Q: What does band alignment in G0W0 (on r2SCAN's bands) give for the chalcopyrite cadmium silicon arsenide (110) surface?
A: The ionisation energy by G0W0 is 5.75 eV, the electron affinity by G0W0 is 4.17 eV, the margin for making hydrogen at pH 7 by G0W0 is -0.14 eV, the margin for making oxygen at pH 7 by G0W0 is 0.50 eV and the limiting margin for splitting neutral water by G0W0 at the most stable face is -0.14 eV.
In experiments on CdSiAs2 (chalcopyrite, I-42d), the electron affinity is 3.85 eV.

Task: estimate the r2SCAN meta-GGA result for the LaTaSi (001) surface (P4/nmm, No. 129).
Answer: adsorption energy of whole CH4 in r2SCAN -0.12 eV

Task: estimate the r2SCAN meta-GGA result for Ni2AlGe3 (C2221).
Answer: net moment 0.00 μB/atom

Task: estimate the r2SCAN meta-GGA result for Zn₃₅MnO₃₆ (P3m1, No. 156).
Answer: energy of formation -1.64 eV/atom

Task: estimate the r2SCAN meta-GGA result for CaLaCu4 (Immm).
Answer: shear modulus 18 GPa and Young's modulus 49 GPa

Q: What does r2SCAN meta-GGA give for Be₃₅NiSe₃₆ (P1, No. 1)?
A: The bulk modulus is 58 GPa.

Task: estimate the r2SCAN meta-GGA result for thallium iridate pyrochlore.
Answer: density 11.25 g/cm³, energy above competing phases -51 meV/atom, cohesive energy 4.41 eV/atom and states at Fermi level 0.28 per eV per atom

Q: What does RPBE give for the (111) surface of TaW3B4 (Pmm2)?
A: The adsorption energy of H by RPBE is -0.147 eV.

Task: estimate the G0W0 from HSE06 result for zirconium nitride bromide (ZrNBr) (Pmmn, No. 59) (start: HSE06).
Answer: least direct gap by G0W0 from HSE06 3.42 eV and excess of the least direct gap over the band gap by G0W0 from HSE06 0.00 eV

Task: estimate the r2SCAN meta-GGA result for Mg₂PtGe₂ (C2/m, No. 12).
Answer: energy of formation -0.48 eV/atom

Task: estimate the r2SCANh result for Mg₃₂C₁₅P (Im-3m, No. 229).
Answer: density 2.52 g/cm³ and energy above competing phases 182 meV/atom

Task: estimate the r2SCAN meta-GGA result for the Hf₂NbTe₂ (001) surface (I4/mmm, No. 139).
Answer: adsorption energy of H by r2SCAN 0.56 eV, adsorption energy of OOH by r2SCAN 4.106 eV and adsorption energy of H less that of OOH by r2SCAN -3.55 eV

Q: What does r2SCAN meta-GGA give for the NdNiAl₄ (010) surface (Cmcm, No. 63) (remark: on (010), S next to Nd, H to Al and Nd)?
A: The energy of H2S's fragments side by side in r2SCAN is -1.71 eV.

Task: estimate the r2SCAN meta-GGA result for the (010) surface of ZnIn2GeN4 (Pmn21).
Answer: surface energy 1.59 J/m2

Q: What does HSE06 hybrid DFT give for Ag₂InAlTe₄ (I-4, No. 82)?
A: The calculated band gap is 1.47 eV.

Task: estimate the r2SCAN+rVV10 result for PrScSi (I4/mmm, No. 139).
Answer: elongation of the equilibrium shape 1, flatness of the equilibrium shape 1.42, share of the equilibrium shape on its main form of face 40 %, mean surface energy of the equilibrium shape 1.20 J/m², formation energy of a 5 nm particle -0.468 eV per atom and sphericity of the equilibrium shape 0.91

Q: What does HSE06 hybrid DFT give for Li₂ZrTeO₆ (R3, No. 146)?
A: The volume is 10.7 Å³/atom.
When it is measured, the volume is 10.69 Å³/atom (diffraction).

Q: What does r2SCAN meta-GGA give for the Mg₁₅HgTe₈S₈ (011) surface (C2, No. 5)?
A: The surface energy is 0.46 J/m2.

Task: estimate the r2SCAN+rVV10 result for ordered Hg₀.₅Cd₀.₅Te (R3m, No. 160).
Answer: volume 34.7 Å³/atom

Task: estimate the G0W0 with the Bethe-Salpeter equation (from r2SCAN) result for ZrWO₅ (C2/c, No. 15).
Answer: calculated optical gap by G0W0 and the Bethe-Salpeter equation 4.41 eV, energy of the lowest direct exciton by G0W0 and the Bethe-Salpeter equation 4.44 eV and calculated binding energy of the exciton that the optical gap counts 0.66 eV

Q: What does r2SCAN meta-GGA give for KBiP₂S₆ (P2₁, No. 4)?
A: The density is 3.33 g/cm³, the energy above competing phases is -17 meV/atom and the cohesive energy is 3.39 eV/atom.

Q: What does r2SCAN meta-GGA give for the ErAuPb (331) surface (F-43m, No. 216)?
A: The surface energy is 1.22 J/m2.

Task: estimate the r2SCAN meta-GGA result for Li₅Ag₄ (I4/mmm, No. 139).
Answer: bulk modulus 44 GPa

Q: What does r2SCAN+D4 give for AsTe₂ (C2/m, No. 12)?
A: The calculated band gap is 0.00 eV.

Task: estimate the r2SCAN meta-GGA result for P in an interstitial position in ruthenium trioxide (RuO₃) (P6₃22, No. 182).
Answer: binding energy of one added P atom 8.01 eV, volume that one added P atom takes up 4.1 Å³ and change of the cell's net moment with one P atom added 0.29 μB

Task: estimate the band alignment in G0W0 (on r2SCAN's bands) result for the Ba₃B₆O₁₁F₂ (10-1) surface (P2₁, No. 4) (remark: from the mean of two faces 1.1 eV apart; about 0.7 eV more on a face of like energy).
Answer: ionisation energy by G0W0 at the most stable face 8.20 eV and electron affinity by G0W0 at the most stable face -0.33 eV

Q: What does r2SCAN meta-GGA give for Mg₂VN₃ (Cc, No. 9)?
A: The volume is 9.9 Å³/atom.

Q: What does r2SCAN meta-GGA give for ScFeAl (Amm2, No. 38)?
A: The spin polarisation of the current, negative for the minority spin is 25 %, the lowest plasma frequency of any direction is 2.08 eV, the highest plasma frequency of any direction is 2.58 eV, the resistivity times mean free path is 29.3 10⁻¹⁶ Ω m², the resistivity times mean free path, along the best axis is 24.4 10⁻¹⁶ Ω m² and the resistivity times mean free path, along the worst axis is 40.8 10⁻¹⁶ Ω m².

Task: estimate the the study of adsorption in BEEF-vdW (on RPBE's structures) result for the NiRhAs (111) surface (P4/nmm, No. 129).
Answer: spread of the adsorption energy of C over BEEF-vdW's ensemble 0.30 eV, spread of the adsorption energy of CH3 over BEEF-vdW's ensemble 0.15 eV and spread of the adsorption energy of C less that of CH3 over BEEF-vdW's ensemble 0.23 eV

Q: What does r2SCAN meta-GGA give for ZrCoZn (Cmcm, No. 63)?
A: The shear modulus is 67 GPa and the Young's modulus is 171 GPa.

Task: estimate the r2SCAN meta-GGA result for Ti₂MoGe₆ (C222, No. 21).
Answer: net moment 0.00 μB/atom

Task: estimate the r2SCAN+rVV10 result for Na₂HgSe₂ (I4/mmm, No. 139).
Answer: elongation of the equilibrium shape 1, flatness of the equilibrium shape 1.21, share of the equilibrium shape on its main form of face 61 %, mean surface energy of the equilibrium shape 0.23 J/m² and formation energy of a 5 nm particle -0.786 eV per atom